Calculated properties

Q: What does HSE give for the (100) surface of Sn3Se2Te (Immm) (8.7 Å film)?
A: The theoretical smallest direct gap is 0.961 eV.

Task: estimate the PBE0@PBE result for monoclinic Hf1 Mo1 N2 O2 (C2/m).
Answer: theoretical smallest direct gap 3.006 eV

Task: estimate the r2SCAN+D3(BJ) result for a 2D form of trigonal In2 S1 Se1 (P3m1) (3 layers thick).
Answer: theoretical smallest direct gap 1.406 eV

Task: estimate the HSE06+D3(BJ) result for the (100) monoclinic Lu4 O1 S5 surface (C2) (4.9-Å-thick slab).
Answer: theoretical smallest direct gap 3.290 eV

Task: estimate the GGA-PBEsol result for the (11-20) rhombohedral Al1 As5 Ga2 In2 surface (R3m) (6.2-Å-thick slab).
Answer: theoretical smallest direct gap 0.554 eV

In the lab, bulk MgSe (zinc blende, F-43m) shows a band gap of 4.05 eV (300 K).
Task: estimate the r²SCAN result for the (110) zincblende magnesium selenide surface (4.2-Å-thick slab).
Answer: theoretical smallest direct gap 3.775 eV

Measurements on GaP0.5As0.5 (alloy, F-43m) find a smallest direct gap of 2.04 eV (polycrystal, 1e+17 carriers per cm³, 300 K, electroreflectance).
Q: What does GGA-PBEsol give for the (010) monoclinic As1 Ga2 P1 surface (Cm) (17.6-Å-thick slab)?
A: The theoretical smallest direct gap is 1.310 eV.

In the lab, Mg1 O2 Zn1 (alloy, P63mc) shows a band gap of 4.5 eV (film).
Q: What does HSE06@PBE give for the (11-20) trigonal Mg1 O2 Zn1 surface (P3m1) (9.8-Å-thick slab)?
A: The theoretical smallest direct gap is 3.868 eV.

Task: estimate the B3LYP result for Sr2ZrTiO6 (I4/m).
Answer: theoretical smallest direct gap 4.633 eV

Task: estimate the HSE result for orthorhombic Mo1 Si6 W2 (C222).
Answer: theoretical smallest direct gap 1.002 eV

Task: estimate the HSE06@PBE result for a 2D form of monoclinic Mo2 S1 Te3 (Cm) (2 layers thick).
Answer: theoretical smallest direct gap 1.239 eV

Q: What does r2SCAN+D3(BJ) give for a sheet of Cu2WS4 (P-42m) (3 layers)?
A: The theoretical smallest direct gap is 1.812 eV.

Task: estimate the PW91 result for the (100) orthorhombic Ge2 Si1 surface (Pmn21) (H-capped slab of thickness 4.0 Å).
Answer: theoretical smallest direct gap 2.243 eV

Q: What does HSE give for hexagonal Mg1 Se2 Zn1 (P63mc)?
A: The theoretical smallest direct gap is 2.620 eV.

Q: What does HSE06@PBE give for the (11-20) rhombohedral Bi1 Se1 Te1 Tl1 surface (R3m) (6.6-Å-thick slab)?
A: The theoretical smallest direct gap is 0.772 eV.

Experiment gives CsH (Fm-3m) a band gap of 4.4 eV (at zero pressure).
Task: estimate the GGA-PBEsol result for the (110) surface of CsCl-type CsH (Pm-3m) (10.9 Å film).
Answer: theoretical smallest direct gap 2.614 eV

Q: What does PBE0@PBE give for the (100) surface of ZnCl2 (Pna21) (12.8 Å film)?
A: The theoretical smallest direct gap is 5.517 eV.

Task: estimate the GGA-PBE result for the (001) monoclinic Ge1 O4 Si1 surface (P21) (14.3-Å-thick slab).
Answer: theoretical smallest direct gap 2.620 eV

Task: estimate the r²SCAN result for the (100) surface of Li2MgZrO4 (I-4m2) (10.5 Å film).
Answer: theoretical smallest direct gap 3.657 eV

Q: What does PBE+D3(BJ) give for a 2D form of monoclinic Bi1 Sb1 Se1 Te2 (P2/m) (1-layer)?
A: The theoretical smallest direct gap is 1.033 eV.

Experimentally, BP (F-43m) has a smallest direct gap of 4.25 eV (film, photo- and electroreflectance).
Q: What does HSEsol give for a 2D form of hexagonal BP (boron phosphide) (P63/mmc) (3 layers thick)?
A: The theoretical smallest direct gap is 0.481 eV.

Measurements on bulk MoSe2 (P63/mmc) find a smallest direct gap of 1.42 eV (bulk).
Q: What does HSE06@PBE give for a 2D form of 3R-molybdenum diselenide (2 layers thick)?
A: The theoretical smallest direct gap is 2.054 eV.

Task: estimate the revPBE result for a (11-20)-oriented film of YAlO3 (yttrium orthoaluminate) (~11 Å thick, outermost O replaced by Se).
Answer: theoretical smallest direct gap 2.848 eV

Task: estimate the LDA result for orthorhombic CdSb (cadmium antimonide) (Pbca) (remark: doubtful: the gap is so narrow that the bands may be crossed or inverted).
Answer: theoretical smallest direct gap 0.257 eV

Q: What does HSE give for Mg5S3Se2 (Cm)?
A: The theoretical smallest direct gap is 3.906 eV.

Task: estimate the HSE06@PBE result for monoclinic Mo1 S5 Se1 W2 (Cm).
Answer: theoretical smallest direct gap 1.593 eV

Task: estimate the HSE06@PBE result for the (010) monoclinic As1 Ga1 In1 P1 surface (Cm) (4.1-Å-thick slab).
Answer: theoretical smallest direct gap 2.509 eV

Experimentally, bulk GaAs (F-43m) has a band gap of 1.4 eV (300 K).
Task: estimate the LDA result for the (110) surface of zinc-blende GaAs (F-43m) (4.1 Å film).
Answer: theoretical smallest direct gap 1.700 eV

Task: estimate the HSE06@PBE result for the (11-20) hexagonal Cs1 Li1 S1 surface (P63/mmc) (4.3-Å-thick slab).
Answer: theoretical smallest direct gap 2.936 eV

Q: What does GGA-PBEsol give for tetragonal C5 Hf1 Si4 (I-4)?
A: The theoretical smallest direct gap is 1.907 eV.

Task: estimate the revPBE+D3(BJ) result for a (010)-oriented film of Ga2Se3 (gallium(III) selenide) (film thickness ~12 Å).
Answer: theoretical smallest direct gap 1.447 eV

Experimentally, bulk LaAlO3 (perovskite, R-3c) has a band gap of 5.6 eV.
Q: What does HSE give for the (11-20) rhombohedral lanthanum aluminate surface (10.7-Å-thick slab)?
A: The theoretical smallest direct gap is 5.199 eV.